{"formula": "Mg2CdZn3O6", "sg": "Cm", "case": "-2.25% [001] uniaxial strain, lateral dimensions fixed", "xc": "r²SCAN", "remark": "without LO-TO splitting", "top zone-centre optical mode [cm-1]": 607}
{"formula": "zincblende GaN", "case": "[001] axis strained uniaxially by +1.6%", "measured": "unstrained GaN (F-43m): highest zone-centre phonon 552 cm⁻¹", "xc": "PBE", "remark": "without LO-TO splitting", "top zone-centre optical mode [cm-1]": 512}
{"formula": "FeSi-type RuSi", "case": "+3% [111] uniaxial strain, lateral dimensions fixed", "xc": "PBE", "remark": "without LO-TO splitting", "top zone-centre optical mode [cm-1]": 426}
{"formula": "Ga2AlSb3", "sg": "Imm2", "case": "+2% uniaxial strain along [100]", "xc": "MACE-MPA-0 (machine-learned potential)", "remark": "without LO-TO splitting", "top zone-centre optical mode [cm-1]": 278}
{"formula": "rocksalt ZrN", "sg": "Fm-3m", "xc": "PBE", "remark": "without LO-TO splitting", "top zone-centre optical mode [cm-1]": 478}
{"formula": "L12 Pt3Fe", "sg": "Pm-3m", "xc": "PW91", "remark": "not the ground state; without LO-TO splitting", "top zone-centre optical mode [cm-1]": 169}
{"formula": "CaNiCl5", "sg": "C2/c", "xc": "PET-OMat-S (machine-learned potential)", "remark": "without LO-TO splitting", "top zone-centre optical mode [cm-1]": 340}
{"formula": "Zn3S2Se", "sg": "P3m1", "xc": "PBE+D3", "remark": "without LO-TO splitting", "top zone-centre optical mode [cm-1]": 339}
{"formula": "MoCuCo2", "sg": "P4/mmm", "xc": "PBEsol", "remark": "without LO-TO splitting", "top zone-centre optical mode [cm-1]": 268}
{"formula": "W3Ge2Si4", "sg": "Cm", "xc": "PET-OMat-S (machine-learned potential)", "remark": "without LO-TO splitting", "top zone-centre optical mode [cm-1]": 392}
{"formula": "ZrWSiN", "sg": "R3m", "xc": "LDA", "remark": "without LO-TO splitting", "top zone-centre optical mode [cm-1]": 583}
{"formula": "PdTe2", "sg": "P-3m1", "case": "-3% biaxial strain in the (0001) plane, other dimensions held", "xc": "PBEsol", "remark": "without LO-TO splitting", "top zone-centre optical mode [cm-1]": 197}
{"formula": "W2SeTe3", "sg": "P3m1", "case": "+2.4% biaxial strain in the (0001) plane", "xc": "rVV10", "remark": "without LO-TO splitting", "top zone-centre optical mode [cm-1]": 250}
{"formula": "InSe", "sg": "I4/mcm", "case": "on the lattice of InTe", "measured": "unstrained InSe (gamma (layered), R3m): highest zone-centre phonon 227 cm⁻¹ (Raman)", "xc": "PET-OMAD-S (machine-learned potential)", "remark": "without LO-TO splitting", "top zone-centre optical mode [cm-1]": 213}
{"formula": "GaAl3As3Sb", "sg": "R3m", "xc": "LDA", "remark": "without LO-TO splitting", "top zone-centre optical mode [cm-1]": 379}
{"formula": "Al2NP", "sg": "P-4m2", "xc": "PBE", "remark": "without LO-TO splitting", "top zone-centre optical mode [cm-1]": 510}